r²SCAN+D3(BJ) gives sodium hydroselenide (NaHSe) (C2/m, No. 12) a theoretical Eg of 2.97 eV.
HSE predicts that AlPtMg₂ (P6₃/mmc, No. 194) has a theoretical Eg of 0.00 eV.
HSE gives mercury(II) telluride (HgTe) (P6₃/mmc, No. 194) (pressure: 2 GPa) (remark: doubtful: it relaxed to a cell whose proportions differ from the given one's by over 8%) a theoretical Eg of 0.00 eV. Experimentally, HgTe (phase not stated) at ambient pressure has a band gap of 0.0 eV (zero-gap material).
HSE gives Zr₃PtS₆Se₂ (R-3m, No. 166) (under uniaxial strain of +1.6% in the [0001] direction) a theoretical Eg of 1.11 eV.
HSE predicts that Pd₃Au₄Mn₂ (C2/m, No. 12) (remark: not the ground state) has a theoretical Eg of 0.00 eV.
DFT-LDA predicts that PuNi2Si2 (I4/mmm) has a theoretical Eg of 0.00 eV.
rVV10 gives C₁₀H₄N₂S₂ (P-1, No. 2) (pressure: 4 GPa) a theoretical Eg of 1.20 eV.
HSE03 predicts that Zr₃S₃Se₂Te (P3m1, No. 156) has a theoretical Eg of 0.00 eV.
r²SCAN predicts that ordered Mg₀.₄Cd₀.₆S₀.₆Se₀.₄ (Imm2, No. 44) (under uniaxial strain of +1% in the [001] direction) has a theoretical Eg of 1.85 eV.
DFT-LDA predicts that TiW₂Se₆ (P-6m2, No. 187) (keeping the W₂TiS₆ lattice) has a theoretical Eg of 0.00 eV.
optPBE-vdW gives cesium lead iodide dibromide (CsPbIBr₂) (Cmc2₁, No. 36) a theoretical Eg of 2.81 eV.
rev-vdW-DF2 predicts that Sb₃AsTe₃ (R-3m, No. 166) has a theoretical Eg of 0.00 eV.
PBE0 predicts that foordite (tin niobate) (ε_biax = +4.5% in the (001) plane, all other strains zero) has a theoretical Eg of 3.58 eV. In experiments on unstrained SnNb2O6 (C2/c), the band gap is 2.4 eV.
GAM gives Mo4VSTe9 (Cm) a theoretical Eg of 0.00 eV.
DFT-LDA predicts that Ni₂Au₃Ba (P6/mmm, No. 191) has a theoretical Eg of 0.00 eV.
HSE gives TiHfCa₃O₇ (I4mm, No. 107) (pressure: 4 GPa) a theoretical Eg of 3.31 eV.
PBE0-1/3 predicts that Bi₂NiRuTi₂ (I-42d, No. 122) has a theoretical Eg of 1.63 eV.
GGA-PBEsol gives manganese fluorotitanate (MnTiF₆) (Fm-3m, No. 225) (remark: doubtful) a theoretical Eg of 1.08 eV.
M08-HX gives ordered RbTe₀.₇₅Se₀.₂₅ (Pm, No. 6) ((001) in-plane biaxial strain of -1.5%) a theoretical Eg of 3.80 eV.
optB86b-vdW predicts that W₅Mn (Cmmm, No. 65) (spin polarisation off) has a theoretical Eg of 0.00 eV.
r²SCAN predicts that Ag₄CuAu₄ (I-42m, No. 121) (keeping the Au₄CuIn₄ lattice) has a theoretical Eg of 0.00 eV.
HSE gives BiSrO₃ (P2₁/c, No. 14) a theoretical Eg of 1.22 eV.
HSE gives AlGaO3 (C2/c) a theoretical Eg of 4.94 eV. Measurements on AlGaO3 (alloy, R-3c) find a band gap of 6.45 eV (film, XPS energy-loss onset).
HSE predicts that ordered Be₂ZnSe₂.₅Te₀.₅ (P3m1, No. 156) has a theoretical Eg of 2.86 eV.
HSEsol predicts that rock salt indium monophosphide has a theoretical Eg of 0.00 eV. In the lab, InP (F-43m) shows a band gap of 1.35 eV (300 K).
HSEsol predicts that In₂Cu₂Pd₃ (R-3m, No. 166) ((0001) in-plane biaxial strain of -0.5%) has a theoretical Eg of 0.00 eV.
GGA-PBEsol gives Zn₃S₂Se (P6₃mc, No. 186) (pressure: 6 GPa) a theoretical Eg of 1.83 eV.
HSE predicts that Zn₃Be₂S₅ (R3m, No. 160) (keeping the Be₂Zn₃Se₅ lattice) has a theoretical Eg of 3.27 eV.
HSE gives MnCaAs₂ (I4/mmm, No. 139) (pressure: 1.5 GPa) a theoretical Eg of 0.00 eV.
DFT-LDA gives PtSnTiSe₆ (P312, No. 149) (pressure: 6 GPa) a theoretical Eg of 0.00 eV.
HSE predicts that a sheet of HfZrTi2Se8 (+0.5% uniaxial strain in its plane, at right angles to a shortest lattice vector) has a theoretical Eg of 0.64 eV.
HSE predicts that Ta6Te (C2/c) has a theoretical Eg of 0.00 eV.